We ran DFT-r2SCAN on Ga2AlP2Sb in I-4m2 and found that its harmonic average of the effective mass of holes over crystal directions is 0.202 m_0.
We ran GW (G0W0 from PBEsol) on delafossite CuGaO2 ((10-10) biaxial strain, ε = +0.5%) and found that its computed smallest direct gap is 3.028 eV. Measurements on unstrained CuGaO2 (Pna21) find a band gap of 1.47 eV (powder, diffuse reflectance absorption edge).
When monoclinic Cu2CdPbS2Se2 in C2 is calculated with r²SCAN+SOC, the electronic density of states near the Fermi level (within about 0.2 eV) is 0.210 states/eV per atom.
We ran PET-OMat-S (machine-learned potential) on hexagonal ZrTiSi in P-62m and found that its ΔHf is -0.8 eV per atom.